r2SCAN+D4 gives HgO [C2/c] a V/N of 16.9 Å³/atom. When HgO (Imm2) is measured, the volume is 16.13 Å³/atom (diffraction).
r2SCAN+rVV10 gives RbLiBeO2 (rubidium lithium beryllium oxide) [#57] a V/N of 14.3 Å³/atom.
r2SCAN gives CuMn7O12 (copper manganese oxide) [#204] a V/N of 9.7 Å³/atom.
r2SCAN+rVV10 predicts that NaCaYF6 (sodium calcium yttrium fluoride) [#143] has a V/N of 11.9 Å³/atom.